Computed values

Calculations on Al₄N₃P (Cm) with PET-OMat-S (machine-learned potential) yield a formation energy from the elements of -0.98 eV/atom.
With DFT-PBEsol, we obtain for LiYTe₂ (P3̄m1) a calculated band-gap energy of 0.71 eV.
With rev-vdW-DF2, we obtain for ZrS₂ (R3̄m) (at p = 1 GPa) an average volume per atom of 22.4 A^3/atom.
Calculations on ScAgCd₂ (Fm3̄m) (biaxially strained by -0.8% in the (111) plane) with hybrid DFT (HSE06) yield a density of states within about 0.2 eV of the Fermi energy of 0.389 states/eV per atom, a mean Fermi velocity ⟨v_F⟩ of 6.681 10⁵ m/s, a strain energy E_s of 1.376 meV/atom and an average in-plane normal stress (+ tensile, − compressive) of -1.414 GPa.
With hybrid DFT (HSE06), we obtain for Sc₂ZnAl₃ (R3̄m) (biaxially strained by +0.75% in the (0001) plane) (remark: without LO-TO splitting) a highest phonon wavenumber at q = 0 (without LO–TO splitting) of 426 cm^-1.
Calculations on ZrTiZn (I4mm) with DFT-PBEsol yield a product of resistivity and electron mean free path, averaged over directions of 9.923 10⁻¹⁶ Ω m², a basal-plane ρλ of 8.882 10⁻¹⁶ Ω m², a ρ × λ parallel to the c axis of 12.96 10⁻¹⁶ Ω m², a ν (Hill average) of 0.339, a longitudinal acoustic velocity (polycrystalline average) of 5.104 km/s and a polycrystalline transverse sound velocity of 2.519 km/s.
With DFT (r2SCAN), we obtain for SnSi₇ (P4̄m2) (biaxially strained by -1.2% in the (001) plane) a unit-cell edge length a of 3.892 Å, a c lattice constant of 11.29 Å, a mass density of 3.061 g/cm^3, a ⟨d_NN⟩ of 2.382 Å, a shortest Si–neighbor distance in the first coordination shell of 2.355 Å and a first-shell Si bond distance (max.) of 2.534 Å.
With hybrid DFT (HSE06), we obtain for Cs2KMoF6 (Fm-3m) a unit-cell edge length a of 9.281 Å, a mass density of 4.278 g/cm^3 and a ⟨d_NN⟩ of 2.355 Å. In experiments on it, a = 9.21 Å (powder, X-ray diffraction) and the density is 4.32 g/cm³ (elpasolite, powder).
Calculations on Sc2InO (R-3m) with DFT (r2SCAN) yield a lowest optical phonon frequency at Γ (imaginary shown as negative) of 102.2 cm^-1, a phonon resistivity ρ_ph perpendicular to c at T = 300 K of 12.60 μΩ-cm, a ρ_ph(300 K) along c of 61.01 μΩ-cm, a total EPC strength λ of 0.240 and an average distance an electron travels between collisions at 300 K of 13.16 nm.
Calculations on Rb₄Au₄Se₂TeS (Imm2) (at p = 6 GPa) with DFT-PBEsol (remark: without LO-TO splitting) yield a highest phonon wavenumber at q = 0 (without LO–TO splitting) of 359 cm^-1.
Calculations on AgBS₂ (I4̄2d) with DFT-PBEsol yield a CBM effective mass of 0.37 m_0.
Calculations on MgCN2 (R-3m) with HSE06+BSE yield a binding energy E_b of the lowest-energy direct exciton of 1.428 eV and a refractive index n at 589 nm with electron-hole interaction of 1.922.